WGe2 [I4/mmm] / DFT (r2SCAN) / lattice constant a 3.323 Å / lattice constant c 8.181 Å / density 12.10 g/cm³ / mean distance to the nearest neighbour 2.670 Å / shortest distance from Ge to its first shell of neighbours 2.655 Å / longest distance from Ge to its first shell of neighbours 2.763 Å [observed: a = 3.32, c = 8.192 Å (β, MoSi2 type, synthesised at high pressure), density 12.1 g/cm³ (MoSi2 type, X-ray density, Ge-rich limit of homogeneity range, X-ray powder diffraction)]
Ag3Nb [P4/nmm] / DFT (r2SCAN) / lattice constant a 2.829 Å / lattice constant c 17.41 Å / density 9.930 g/cm³ / mean distance to the nearest neighbour 2.829 Å / shortest distance from Nb to its first shell of neighbours 2.829 Å / longest distance from Nb to its first shell of neighbours 3.027 Å
Mo3Se8Ta [P-6m2], -0.8% biaxial strain in the (0001) plane / r2SCAN+D3(BJ) / lattice constant a 3.316 Å / lattice constant c 25.98 Å / density 7.388 g/cm³ / mean distance to the nearest neighbour 2.537 Å / shortest distance from Ta to its first shell of neighbours 2.563 Å / longest distance from Ta to its first shell of neighbours 2.563 Å
C6H6INO [P2_1], at 0.5 GPa / HSE06+D3 / lattice constant a 4.060 Å / lattice constant b 8.972 Å / lattice constant c 9.221 Å / density 2.324 g/cm³ / mean distance to the nearest neighbour 1.191 Å / shortest distance from C to its first shell of neighbours 1.080 Å
Ge4IrNiZr2 [Pm] / DFT (r2SCAN) / lattice constant a 5.833 Å / lattice constant b 3.764 Å / lattice constant c 6.304 Å / density 8.685 g/cm³ / mean distance to the nearest neighbour 2.507 Å / β of the conventional cell 90.03 °
Co8Fe [I4/mmm] / DFT-PBEsol / lattice constant a 7.380 Å / lattice constant c 3.466 Å / density 9.278 g/cm³ / mean distance to the nearest neighbour 2.427 Å / shortest distance from Co to its first shell of neighbours 2.421 Å / longest distance from Co to its first shell of neighbours 2.495 Å
B3InN2P2 [Pmm2], -3% biaxial strain in the (010) plane / r2SCAN+rVV10 / lattice constant a 2.972 Å / lattice constant b 6.716 Å / lattice constant c 5.343 Å / density 3.693 g/cm³ / mean distance to the nearest neighbour 1.667 Å / shortest distance from N to its first shell of neighbours 1.380 Å
AsBa4In4P3 [Pm] / DFT (r2SCAN) / lattice constant a 7.764 Å / lattice constant b 5.042 Å / lattice constant c 9.461 Å / density 5.275 g/cm³ / mean distance to the nearest neighbour 2.829 Å / β of the conventional cell 90.45 °
N4RuTi2Zr [P-6m2] / DFT (r2SCAN) / lattice constant a 2.984 Å / lattice constant c 10.89 Å / density 6.806 g/cm³ / mean distance to the nearest neighbour 2.143 Å
gamma-O2Te [P2_12_12_1] / hybrid DFT (HSE06) (remark: doubtful: two programs disagree under PBEsol) / lattice constant a 4.487 Å [observed: a = 4.351, b = 4.898, c = 8.576 Å (diffraction, on the paper's own axes)]
MoPd4 [I4/m], +1% biaxial strain in the (001) plane / DFT (r2SCAN) / lattice constant a 6.277 Å / lattice constant c 3.801 Å / density 11.57 g/cm³ / mean distance to the nearest neighbour 2.720 Å / shortest distance from Pd to its first shell of neighbours 2.719 Å / longest distance from Pd to its first shell of neighbours 2.884 Å
AlCoFe6 [P4/mmm] / DFT-PBEsol / lattice constant a 3.948 Å / lattice constant c 5.761 Å / density 7.783 g/cm³ / mean distance to the nearest neighbour 2.427 Å
AsIn3S3 [Cm] / hybrid DFT (HSE06) / lattice constant a 13.81 Å / lattice constant b 4.080 Å / lattice constant c 7.158 Å / density 4.311 g/cm³ / mean distance to the nearest neighbour 2.469 Å / β of the conventional cell 100.1 °
S3Se2Sn3Te [P3m1] / r2SCAN+D3(BJ) / lattice constant a 3.779 Å / lattice constant c 18.60 Å / density 5.327 g/cm³ / mean distance to the nearest neighbour 2.669 Å / shortest distance from Te to its first shell of neighbours 2.894 Å / longest distance from Te to its first shell of neighbours 2.894 Å
Ge6Pt7Ti4 [Im-3m], at 2.5 GPa / DFT (r2SCAN) / lattice constant a 8.127 Å / density 12.33 g/cm³ / mean distance to the nearest neighbour 2.615 Å / mean distance from the Ti site to its 12 nearest neighbours 2.894 Å
Co2LiZr2 [Immm], -3% uniaxial strain along [010] / DFT (r2SCAN) / lattice constant a 4.140 Å / lattice constant b 5.107 Å / lattice constant c 7.304 Å / density 6.607 g/cm³ / mean distance to the nearest neighbour 2.410 Å / shortest distance from Zr to its first shell of neighbours 2.548 Å
BiP3Rh4S4 [R3] / hybrid DFT (HSE06) / lattice constant a 8.259 Å / lattice constant c 9.767 Å / density 7.269 g/cm³ / mean distance to the nearest neighbour 2.260 Å
thortveitite (Sc2Si2O7) [C2/m] / DFT (r2SCAN) / lattice constant a 6.524 Å / lattice constant b 8.520 Å / lattice constant c 4.694 Å / density 3.368 g/cm³ / mean distance to the nearest neighbour 1.710 Å / β of the conventional cell 102.7 ° [observed: a = 6.503, b = 8.498, c = 4.682 Å (structure refinement, on the paper's own axes), density 3.39 g/cm³]
CuSb2Sn [I-42d], -0.75% biaxial strain in the (001) plane / DFT (r2SCAN) / lattice constant a 6.147 Å / lattice constant c 12.46 Å / density 6.007 g/cm³ / mean distance to the nearest neighbour 2.603 Å / shortest distance from Sb to its first shell of neighbours 2.522 Å / longest distance from Sb to its first shell of neighbours 2.522 Å
B3CsS5 [P1], -3% uniaxial strain along [100] / hybrid DFT (HSE06) / lattice constant a 5.324 Å / lattice constant b 6.069 Å / lattice constant c 7.259 Å / density 2.519 g/cm³ / mean distance to the nearest neighbour 2.003 Å / shortest distance from Cs to its first shell of neighbours 3.558 Å
Cs2I6RbTl3 [C2/m], -2.4% biaxial strain in the (001) plane / hybrid DFT (HSE06) / lattice constant a 8.851 Å / lattice constant b 15.32 Å / lattice constant c 9.282 Å / density 4.803 g/cm³ / mean distance to the nearest neighbour 3.608 Å / shortest distance from Cs to its first shell of neighbours 3.812 Å
Co6Nb7 [R-3m] / DFT (r2SCAN) / lattice constant a 4.953 Å / lattice constant c 25.84 Å / density 9.110 g/cm³ / mean distance to the nearest neighbour 2.529 Å / shortest distance from Nb to its first shell of neighbours 2.501 Å / longest distance from Nb to its first shell of neighbours 3.146 Å
C8H18N2O4 [C2/m], at 4 GPa / r2SCAN+D3(BJ) / lattice constant a 13.18 Å / lattice constant b 6.154 Å / lattice constant c 5.505 Å / density 1.573 g/cm³ / mean distance to the nearest neighbour 1.114 Å / shortest distance from H to its first shell of neighbours 1.054 Å [observed: C8H18N2O4 (C2/m): a = 13.17, b = 7.182, c = 5.798 Å (single crystal, 298 K, single-crystal X-ray diffraction, on the paper's own axes)]
Cu2MgTe4Ti [Fmm2] / DFT (r2SCAN) / lattice constant a 8.708 Å / lattice constant b 8.712 Å / lattice constant c 12.12 Å / density 5.127 g/cm³ / mean distance to the nearest neighbour 2.625 Å
Ga7AlSe8 [P3m1] / r2SCAN+D3(BJ) / lattice constant a 3.752 Å / lattice constant c 32.27 Å / density 4.841 g/cm³ / mean distance to the nearest neighbour 2.445 Å
Mn6O [P-31m] / DFT (r2SCAN) / lattice constant a 4.533 Å / lattice constant c 3.913 Å / density 8.243 g/cm³ / mean distance to the nearest neighbour 1.946 Å / shortest distance from O to its first shell of neighbours 1.946 Å / longest distance from O to its first shell of neighbours 1.946 Å
Al3Co2 [P-3m1], -2% biaxial strain in the (11-20) plane / DFT (r2SCAN) / lattice constant a 3.941 Å / lattice constant c 4.737 Å / density 5.098 g/cm³ / mean distance to the nearest neighbour 2.359 Å / shortest distance from Co to its first shell of neighbours 2.359 Å / longest distance from Co to its first shell of neighbours 2.684 Å
AgAsNi2O6 [R3], no spin / DFT (r2SCAN) / lattice constant a 4.991 Å / lattice constant c 14.00 Å / density 6.533 g/cm³ / mean distance to the nearest neighbour 1.907 Å
Hg2Zn3S5 [R3m], -1% uniaxial strain along [1-100] / hybrid DFT (HSE06) / lattice constant a 3.935 Å / lattice constant c 49.27 Å / density 5.671 g/cm³ / mean distance to the nearest neighbour 2.386 Å / shortest distance from S to its first shell of neighbours 2.333 Å / longest distance from S to its first shell of neighbours 2.527 Å
Fe5GaIn2 [P4/mmm], at 20 GPa / DFT (r2SCAN) / lattice constant a 6.067 Å / lattice constant c 5.552 Å / density 9.402 g/cm³ / mean distance to the nearest neighbour 2.504 Å / shortest distance from Fe to its first shell of neighbours 2.451 Å / longest distance from Fe to its first shell of neighbours 3.034 Å
AsPTe3 [C2/m] / r2SCAN+D3(BJ) / lattice constant a 19.93 Å / lattice constant b 3.967 Å / lattice constant c 6.899 Å / density 5.992 g/cm³ / mean distance to the nearest neighbour 2.774 Å / β of the conventional cell 96.67 °
MnP-type SV, -2.4% biaxial strain in the (010) plane / DFT (r2SCAN) / lattice constant a 5.710 Å / lattice constant b 3.283 Å / lattice constant c 5.622 Å / density 5.231 g/cm³ / mean distance to the nearest neighbour 2.299 Å / shortest distance from S to its first shell of neighbours 2.299 Å [observed: SV (Pnma): a = 5.854, b = 3.31, c = 5.825 Å (diffraction, on the paper's own axes); unstrained SV (hexagonal, P63/mmc): density 4.89 g/cm³ (theoretical density)]